Computed values

DFT (PBEsol) gives tetragonal strontium magnesium iridium silicide SrMg2Ir4Si4 (I-42m, tetragonal) (uniaxial [100] strain of -3%) a V/N of 17.5 A^3/atom. HSE06 hybrid DFT gives rhombohedral lanthanum cobalt boride LaCo12B6 (R-3m, rhombohedral) (remark: doubtful) a V/N of 10.6 A^3/atom. rVV10 predicts that VPt2SSe5 (P3m1) (spins alternating (10-10) planes) has a V/N of 21.3 A^3/atom. r2SCAN meta-GGA predicts that HfTe2 (P-3m1) has a V/N of 32.3 A^3/atom. DFT (PBEsol) gives orthorhombic titanium tantalum germanide TiTa2Ge6 (C222, orthorhombic) a V/N of 15.7 A^3/atom. r2SCAN meta-GGA predicts that NdBiTe (P4/nmm) has a V/N of 31.6 A^3/atom. r²SCAN+D3(BJ) gives triclinic C6H14N4O4Te2 (P-1, triclinic) a V/N of 11.6 A^3/atom. DFT (PBEsol) predicts that SrPtGe2 (R-3m) has a V/N of 21.2 A^3/atom. r2SCAN meta-GGA gives orthorhombic intermetallic NbWNi2Rh2 (Imm2, orthorhombic) a V/N of 13.7 A^3/atom. HSE06 hybrid DFT predicts that YHfNO2 (I212121) (at 20 GPa) has a V/N of 11.8 A^3/atom. DFT (PBEsol) gives NaMgScI6 (P312) a V/N of 36.1 A^3/atom. DFT (PBEsol) predicts that orthorhombic calcium nitride CaN6 (Fddd, orthorhombic) (-3.6% isotropic strain within the (100) plane) has a V/N of 12.4 A^3/atom. HSE06 hybrid DFT predicts that tetragonal ordered Cd0.6Hg0.4S0.6Te0.4 (I-4m2, tetragonal) has a V/N of 29.3 A^3/atom. PET-OMAD-S+D3(BJ) (machine-learned potential) gives triclinic C7H6FN3O4S2 (P1, triclinic) (+1.2% isotropic strain within the (001) plane) a V/N of 11.1 A^3/atom. vdW-DF predicts that Bi2Te3-type indium sesquitelluride (R-3m, rhombohedral) has a V/N of 35.0 A^3/atom. In experiments on In2Te3 (F-43m), the volume is 35.18 Å³/atom (diffraction). MACE-MPA-0 (machine-learned potential) predicts that TaNi3Si5 (Imm2) has a V/N of 14.1 A^3/atom. DFT (PBEsol) predicts that Rb2CuCrI6 (P-3m1) has a V/N of 35.3 A^3/atom. DFT (PBEsol) predicts that monoclinic ordered Mg0.5Hg0.25Zn0.25Te (Pm, monoclinic) has a V/N of 32.2 A^3/atom. r2SCAN meta-GGA gives orthorhombic Lu2S3 (lutetium sesquisulfide) (Fddd, orthorhombic) a V/N of 24.1 A^3/atom. r2SCAN meta-GGA predicts that triclinic ordered In0.25Ga0.75Sb0.25As0.75 (P1, triclinic) has a V/N of 25.6 A^3/atom. PET-OMat-S (machine-learned potential) gives Pb2AlNbO6 (Fm-3m) a V/N of 12.5 A^3/atom. CHGNet 0.3.0+D3(BJ) (machine-learned potential) predicts that triclinic C3H3N3S3 (P-1, triclinic) (1 GPa) has a V/N of 11.3 A^3/atom. Measurements on C3H3N3S3 (P-1) at ambient pressure find a volume of 13.54 Å³/atom (173 K, diffraction). r2SCAN meta-GGA predicts that cubic barium iridium zinc sulfide Ba2IrZnS6 (Fm-3m, cubic) has a V/N of 22.3 A^3/atom. r2SCAN meta-GGA predicts that cubic zirconium ruthenium cobalt germanide ZrRuCoGe (P-43m, cubic) has a V/N of 14.6 A^3/atom.